DFT results

Q: What does r²SCAN give for Ni<sub>2</sub>AlSi<sub>3</sub> (nickel aluminum silicide) in R3m, no. 160?
A: The volume per atom is 13 Å^3/atom.

Q: What does r²SCANh give for O<sub>2</sub>Po in Fm-3m, no. 225?
A: The volume per atom is 13 Å^3/atom.
In the lab, O2Po (Fm-3m) shows a volume of 15.33 Å³/atom (diffraction).

Q: What does r²SCAN+rVV10 give for O<sub>7</sub>Se<sub>2</sub>Tl<sub>4</sub> in Cm, no. 8?
A: The volume per atom is 19 Å^3/atom.

Task: estimate the rev-vdW-DF2 result for CdClO<sub>2</sub>Tl in P-3m1, no. 164.
Answer: volume per atom 19 Å^3/atom

Task: estimate the r²SCAN result for BaRhF<sub>7</sub> (barium rhodium fluoride) in P-1, no. 2.
Answer: volume per atom 16 Å^3/atom

Task: estimate the r²SCAN result for KRuP in P4/nmm.
Answer: volume per atom 28 Å^3/atom

Q: What does r²SCAN+rVV10 give for RbAuZrTe<sub>3</sub> (rubidium gold zirconium telluride) in P2<sub>1</sub>/m, no. 11?
A: The volume per atom is 32 Å^3/atom.

Task: estimate the HSE result for NaLaTi<sub>2</sub>O<sub>6</sub> (sodium lanthanum titanium oxide) in I-42m, no. 121.
Answer: volume per atom 11 Å^3/atom

Task: estimate the GGA-PBE result for C<sub>3</sub>Li<sub>5</sub>S<sub>2</sub> in P-3m1, no. 164.
Answer: volume per atom 14 Å^3/atom

Task: estimate the r²SCAN result for BCa<sub>2</sub>N<sub>5</sub> in P4/mmm, no. 123.
Answer: volume per atom 14 Å^3/atom

Task: estimate the r²SCAN result for CoCrVO<sub>5</sub> (cobalt chromium vanadium oxide) in C2/c, no. 15.
Answer: volume per atom 11 Å^3/atom

Task: estimate the r²SCAN result for BaAu<sub>2</sub>Ge<sub>2</sub> (barium gold germanide) in I4/mmm, no. 139.
Answer: volume per atom 23 Å^3/atom

Q: What does GGA-PBEsol give for MnPtO<sub>4</sub> (manganese platinum oxide) in I4<sub>1</sub>md, no. 109?
A: The volume per atom is 10 Å^3/atom.

Q: What does r²SCAN+rVV10 give for Bi3InSe6 in R3m?
A: The volume per atom is 28 Å^3/atom.

Q: What does r²SCAN+U give for MnO<sub>7</sub>P<sub>2</sub> in Pa-3, no. 205?
A: The volume per atom is 12 Å^3/atom.

Task: estimate the r²SCAN+U result for MnPdF<sub>4</sub> (manganese palladium fluoride) in Pmn2<sub>1</sub>, no. 31.
Answer: volume per atom 14 Å^3/atom